First-principles data

Compound	Symmetry	System	Method	Remark	Volume [Å³ per atom]	lab value
WCrN2	P3m1	-	MACE-MPA-0 (machine-learned potential)	doubtful: it relaxed to a cell whose proportions differ from the given one's by over 8%	10.5	-
Heusler LuCu2In	Fm-3m	at 10 GPa	PET-MAD-S 1.6 (machine-learned potential)	-	15.7	LuCu2In (Fm-3m) at ambient pressure: volume = 17.24 Å³/atom (diffraction)
ordered Hf0.5Ti0.5B	Pmn21, no. 31	-	r2SCAN meta-GGA	-	11.8	-
Sb2Ga2PAs3	R3m	-	SevenNet-0 (machine-learned potential)	-	27.9	-